Simulation summary

According to DFT-LDA, rock-salt scandium monosulphide in Fm-3m, #225 (compare: structure) has a LDA equilibrium volume of 16.56 Å^3/atom and an E_f (LDA) of -2.104 eV/atom. As measured, it has a volume of 17.23 Å³/atom (diffraction) and a formation enthalpy of -413 kJ/mol (NaCl type, 298 K).
According to DFT-LDA, CaMg2Bi2 in P63/mmc (compare: structure) has a LDA equilibrium volume of 29.02 Å^3/atom and an E_f (LDA) of -0.567 eV/atom. Experiment gives CaMg2Bi2 (P-3m1) a volume of 29.57 Å³/atom (173 K, diffraction).